{"formula": "rock-salt CaSe", "sg": "Fm-3m", "case": "+2% biaxial strain in the (001) plane", "xc": "DFT (PBEsol)", "atomic volume [Å3/atom]": 26.1}
{"formula": "CdHgTe2", "sg": "R3m", "xc": "DFT-LDA", "atomic volume [Å3/atom]": 32.9}
{"formula": "orthorhombic Al3PSb2", "sg": "Imm2, No. 44", "xc": "DFT-LDA", "atomic volume [Å3/atom]": 25.3}
{"formula": "MoW7", "sg": "Im-3m", "xc": "MACE-MPA-0 (machine-learned potential)", "atomic volume [Å3/atom]": 16.0}
{"formula": "GaAl3N4", "sg": "I-42m", "case": "-1.5% biaxial strain in the (100) plane", "xc": "DFT (PBE)", "atomic volume [Å3/atom]": 10.8}
{"formula": "L10 CuPd", "sg": "P4/mmm, No. 123", "xc": "MEAM (force field)", "atomic volume [Å3/atom]": 12.7, "measured": "CuPd (Pm-3m): volume = 13.34 Å³/atom (diffraction)"}
{"formula": "rock-salt CsBr", "sg": "Fm-3m", "xc": "DFT-LDA", "atomic volume [Å3/atom]": 44.1}
{"formula": "wurtzite SiC", "case": "under 6 GPa", "xc": "DFT (PBE)", "atomic volume [Å3/atom]": 10.2, "measured": "SiC (P63mc) at ambient pressure: volume = 10.34 Å³/atom (diffraction)"}
{"formula": "γ-TiAl", "case": "biaxially strained by -1.5% in the (001) plane", "xc": "optB88-vdW", "atomic volume [Å3/atom]": 15.9}
{"formula": "B2 CaCd", "xc": "DFT (PBEsol)", "atomic volume [Å3/atom]": 26.8}
{"formula": "tetragonal ScAu2", "sg": "I4/mmm, No. 139", "xc": "MACE-MPA-0 (machine-learned potential)", "atomic volume [Å3/atom]": 18.8}
{"formula": "double perovskite Ba2ZnWO6", "case": "under 8 GPa", "xc": "PET-OMat-S (machine-learned potential)", "atomic volume [Å3/atom]": 13.3, "measured": "Ba2ZnWO6 (Fm-3m) at ambient pressure: volume = 13.37 Å³/atom (diffraction)"}
{"formula": "half-Heusler LiZnAs", "sg": "F-43m", "xc": "DFT (PBEsol)", "atomic volume [Å3/atom]": 17.0}
{"formula": "cubic AuIn2", "sg": "Fm-3m, No. 225", "xc": "revTPSS", "atomic volume [Å3/atom]": 23.3, "measured": "volume = 22.91 Å³/atom (diffraction)"}
{"formula": "tetragonal ScGaAl2N4", "sg": "P4mm, No. 99", "xc": "DFT (PBEsol)", "atomic volume [Å3/atom]": 9.4}
{"formula": "CaO", "case": "under 16 GPa", "xc": "DFT (PBEsol)", "atomic volume [Å3/atom]": 12.2, "measured": "CaO (Fm-3m) at ambient pressure: volume = 13.97 Å³/atom (293 K, diffraction)"}
{"formula": "rhombohedral BaSiF6", "sg": "R-3m, No. 166", "xc": "WC", "atomic volume [Å3/atom]": 13.0, "measured": "volume = 13.08 Å³/atom (diffraction)"}
{"formula": "hcp Sc", "sg": "P63/mmc, No. 194", "xc": "DFT (PBEsol)", "atomic volume [Å3/atom]": 23.7, "measured": "volume = 24.81 Å³/atom (diffraction)"}
{"formula": "Sc4Bi3Sb", "sg": "Pm-3m", "xc": "PET-OMAD-S (machine-learned potential)", "atomic volume [Å3/atom]": 25.7}
{"formula": "cubic Y3TiN4", "sg": "Pm-3m, No. 221", "xc": "DFT (PBE)", "atomic volume [Å3/atom]": 13.5}
{"formula": "GeSiO4", "sg": "I-4", "xc": "DFT (PBEsol)", "atomic volume [Å3/atom]": 15.5}
{"formula": "trigonal InAl2N3", "sg": "P-3m1, No. 164", "xc": "PET-MAD-S 1.6 (machine-learned potential)", "atomic volume [Å3/atom]": 9.7}
{"formula": "tetragonal RuCoSi2", "sg": "P4/mmm, No. 123", "xc": "AM05", "atomic volume [Å3/atom]": 11.3}
{"formula": "PtS", "sg": "P42/mmc", "xc": "DFT (PBE)", "atomic volume [Å3/atom]": 19.1, "measured": "volume = 18.36 Å³/atom (diffraction)"}
{"formula": "B2 TiOs", "sg": "Pm-3m, No. 221", "xc": "DFT-LDA", "atomic volume [Å3/atom]": 14.0, "measured": "volume = 14.61 Å³/atom (diffraction)"}
{"formula": "antifluorite K2PtCl6", "sg": "Fm-3m", "xc": "DFT (PBEsol)", "atomic volume [Å3/atom]": 25.5, "measured": "volume = 25.24 Å³/atom (120 K, diffraction)"}
{"formula": "zincblende BAs", "case": "biaxially strained by -1.6% in the (111) plane", "xc": "BLYP", "atomic volume [Å3/atom]": 14.1, "measured": "unstrained BAs (F-43m): volume = 13.63 Å³/atom (diffraction)"}
{"formula": "trigonal ordered Zn0.5Hg0.5Se", "sg": "P3m1, No. 156", "xc": "r2SCAN meta-GGA", "atomic volume [Å3/atom]": 26.0}
{"formula": "trigonal ordered Sc0.5In0.5N", "sg": "P3m1, No. 156", "xc": "rev-vdW-DF2", "atomic volume [Å3/atom]": 15.2}
{"formula": "hcp Hf", "sg": "P63/mmc, No. 194", "case": "biaxially strained by +2% in the (0001) plane", "xc": "PET-OMat-S (machine-learned potential)", "atomic volume [Å3/atom]": 23.0, "measured": "unstrained Hf (P63/mmc): volume = 22.38 Å³/atom (diffraction)"}
{"formula": "Zn2TeSe", "sg": "P-4m2", "xc": "DFT (PBEsol)", "atomic volume [Å3/atom]": 25.1}
{"formula": "tetragonal SrC2", "xc": "DFT (PBE)", "atomic volume [Å3/atom]": 19.2, "measured": "volume = 19.09 Å³/atom (diffraction)"}